Computed values

| compound | symmetry | case | measured | method | remark | result |
|---|---|---|---|---|---|---|
| hexagonal SrAgSb | P63/mmc | temperature: 600, bands: hse06, carriers: electrons, doping: 19 | - | strained cells' stresses (r²SCAN) | - | longitudinal modulus M passed to AMSET 88 GPa |
| monoclinic Tm3ScTe6 | C2/m | - | - | PBE0 | 4f moments left out | net magnetic moment μ 0.00 μB/atom |
| NiGeS | R3 | - | - | r2SCAN | - | atomic volume 14.8 Å^3/atom |
| double half-Heusler Ti2FeNiSb2 | I-42d | - | - | r2SCAN | - | net magnetic moment μ 0.00 μB/atom |
| hexagonal Tl2Mo3Te3 | P-6m2 | - | - | r²SCAN+rVV10 | - | atomic volume 27.4 Å^3/atom |
| trigonal K4RhPdC4 | P-3m1 | - | - | r²SCAN+rVV10 | - | ΔE_f 0.12 eV atom⁻¹ |
| orthorhombic Cs2ThO3 | Cmc21 | - | - | r2SCAN | - | theoretical energy gap 3.10 eV |
| wurtzite-stannite Cu2CdGeS4 | Pmn21 | - | - | r2SCAN | - | electron density-of-states effective mass 0.16 m0; effective electron mass m_n* in the direction of lowest mass 0.16 m0; m*_e along the heaviest axis 0.18 m0; energy separation to the next conduction band at the CBM 0.73 eV; hole DOS mass 1.24 m0; smallest principal effective mass of holes 0.54 m0 |
| orthorhombic Rb2AgNbSe4 | Fddd | - | volume = 32.20 Å³/atom (diffraction) | r²SCAN+rVV10 | - | atomic volume 31.6 Å^3/atom |
| LiLa2FeO6 | R-3 | - | - | r²SCAN+U | - | smallest energy separation to the next band among states near the valence band maximum 0.05 eV; smallest principal effective mass of holes 1.30 m0; largest principal effective mass of holes 4.91 m0; separation ΔE between the top valence band and the next lower band at the hole band edge 0.14 eV |
| monoclinic K2LaYO4 | C2/m | - | - | HSE06 | - | theoretical energy gap 5.17 eV |
| orthorhombic Sb2O3 | Pmn21 | - | - | the Bethe-Salpeter equation (on r²SCAN's bands) | - | S_1 exciton binding energy (BSE) 0.411 eV; E(first bright exciton) − E(S_1) 1 meV; total oscillator strength of the first bright excitonic transition 3.21 per nm³; oscillator strength of the first bright exciton along its strongest polarization direction 9.6 per nm³; exciton singlet–triplet splitting 382.1 meV |
| Ca2ReOs3 | P63/mmc | - | - | r2SCAN | - | atomic volume 17.9 Å^3/atom |
| cubic KBaP | F-43m | temperature: 300, doping: 20 | - | r2SCAN | - | inertial (conductivity) effective mass at 300 K with 10²⁰ electrons/cm³ 1.04 m0; N_v*K* for electrons (n = 10²⁰ cm⁻³, T = 300 K) 6.1; best-axis power factor S²σ at optimal electron doping at 300 K for a relaxation time of 10 fs 29.7 μW/(cm K²); hole m*_cond at p = 10²⁰ cm⁻³ and 300 K 1.72 m0; complexity factor N_v*K* at a hole doping level of 10²⁰ cm⁻³ and T = 300 K 8.5; (S²σ)_max for hole doping along the highest-PF axis (CRTA, τ = 10 fs, T = 300 K) 39.0 μW/(cm K²) |
| rhombohedral NaCa3SbO6 | R-3c | element: Sb | - | a learned potential, harmonic, on a structure that the potential relaxed and DFT didn't | - | lowest Γ-point optical phonon frequency from a machine-learned potential (negative if imaginary) 126 cm⁻¹; MLIP highest zone-center phonon frequency without the non-analytical correction 696 cm⁻¹; lowest cell-doubling zone-boundary phonon frequency (MLIP, imaginary modes shown as negative) 82 cm⁻¹; imaginary soft-mode frequency from an ML potential (most negative value, 0 if none) 0 cm⁻¹; phonon ω_max (MLIP) 720 cm⁻¹; MLIP-predicted mean phonon wavenumber 332 cm⁻¹ |
| trigonal RbNi2CoO6 | P-31m | - | - | r²SCAN+U | - | calculated density 4.40 g/cc; decomposition energy ΔE_d (compound minus competing phases) -39 meV atom⁻¹ |
| rhombohedral BaPdBr6 | R-3 | - | - | r2SCAN | - | principal component of the electric field gradient at the bromine nucleus 53.54 10²¹ V/m²; EFG asymmetry parameter η at Br 0.22; pure quadrupole resonance frequency of Br-79 201.4 MHz; ⁷⁹Br NQCC 399.6 MHz |
| monoclinic TaMo2SbS6 | C2/m | - | - | optB86b-vdW | - | calculated density 5.76 g/cc; decomposition energy ΔE_d (compound minus competing phases) 11 meV atom⁻¹; density of states at the Fermi energy 0.03 per eV per atom |
| BaS3 | P-421m | gap: HSE06, wavelength: 589, thickness: 500 | - | r²SCAN with independent particles and HSE06's gap | - | spread of the absorption onset energy E_onset between polarisations 0.67 eV; α at λ = 589 nm 0.00 per μm; photovoltaic efficiency limit for an absorber thickness of 500 nm 9.7 %; ion-clamped dielectric constant within the independent-particle approximation (IPA) 5.54 |
| rhombohedral RbHTe | R3m | - | - | HSE06 | - | theoretical energy gap 3.39 eV |
| orthorhombic K3Pd2As4 | Amm2 | - | - | r²SCAN+rVV10 | - | ΔE_f -0.45 eV atom⁻¹ |
| trigonal CdSiTeO6 | P312 | - | - | HSE06 | - | ΔE_f -1.65 eV atom⁻¹ |
| K2Sn2O3 | Cm | - | - | PBEsol | - | ΔE_f -1.47 eV atom⁻¹ |
| tetragonal Na2Hf2CBi2 | I4/mmm | - | - | LDA | - | ΔE_f -0.39 eV atom⁻¹ |